First-principles data

1. CsVSe2 in P-1, No. 2: r²SCAN largest atom-resolved magnetic moment 1.52 μB, magnetisation μ0M 0.00 T, lowest energy among non-FM spin configurations, referenced to FM -29 meV per magnetic atom
2. SrPd5 in P6/mmm, No. 191: r²SCAN theoretical band-gap energy 0.00 eV
3. K4CdBi2 in R-3m: HSE theoretical Eg^dir 0.95 eV
4. CsAcSnO4 in I4mm, No. 107: r²SCANh E_form -2.36 eV atom⁻¹
5. GdSnGe in Cmcm, No. 63: r²SCAN volume per atom 24.4 A^3/atom
6. alpha-AgVO3: r²SCAN E_form -1.85 eV atom⁻¹
7. antifluorite Ag2Te: GGA-PBE E_form -0.02 eV atom⁻¹; vs measured: Ag2Te (P21/c): formation enthalpy -37.3 kJ/mol
8. Rb3TaTe5 in P-62m, No. 189: r²SCAN+rVV10 magnetic moment per atom 0.00 μB/atom
9. Li4BeN2 in P63/mmc: r²SCAN ρ_calc 1.67 g/cc, energy relative to competing phases 16 meV atom⁻¹, E_coh per atom 3.49 eV atom⁻¹
10. YAlMoO6 in P2_1, No. 4: GGA-PBE E_form -2.70 eV atom⁻¹
11. MnZn in Fd-3m, No. 227: r²SCAN magnetic moment per atom 0.00 μB/atom
12. BiCrO3 in C2/c, No. 15: r²SCAN magnetic moment per atom 0.00 μB/atom; vs measured: saturation moment per atom 0.01 μB (in a saturating field, approximate weak net moment of antiferromagnet, below 120 K)
13. PbS2O7 in C2, No. 5: r²SCANh E_form -1.42 eV atom⁻¹
14. Fe2O3 in Cm: r²SCAN+U ρ_calc 4.76 g/cc; vs measured: Fe2O3 (haematite (α), R-3c): density 5.3 g/cm³
15. NaFeF4 in C2/c: r²SCAN+U magnetic moment per atom 0.00 μB/atom
16. Ca7Fe2O10 in P-3m1: r²SCAN+U E_form -2.86 eV atom⁻¹
17. A-site-ordered perovskite LaCu3Fe4O12: r²SCAN linear response magnon bandwidth from linear-response theory 92 meV, Curie-Weiss temperature from linear response -806 K, magnon velocity from linear response 29.2 km/s
18. BaCrMnAs2 in Cccm, No. 66: r²SCAN magnetic moment per atom 0.00 μB/atom
19. MnCoNi2B4 in Pmm2, No. 25: r²SCAN shear modulus G 151 GPa, tensile modulus 381 GPa
20. CsFePd3As2 in I4/mmm: r²SCAN ρ_calc 7.13 g/cc, energy relative to competing phases 82 meV atom⁻¹, E_coh per atom 3.70 eV atom⁻¹, N(EF) 0.54 per eV per atom
21. ZrTa8S in P4/nmm, No. 129: GGA-PBE E_form -0.28 eV atom⁻¹
22. KPt4As in Cmcm, No. 63: r²SCAN volume per atom 20.0 A^3/atom
23. Zr6CuAl in Fm-3m, No. 225: GGA-PBEsol volume per atom 19.8 A^3/atom
24. KAu2BiP2 in C2/c, No. 15: HSE theoretical band-gap energy 0.56 eV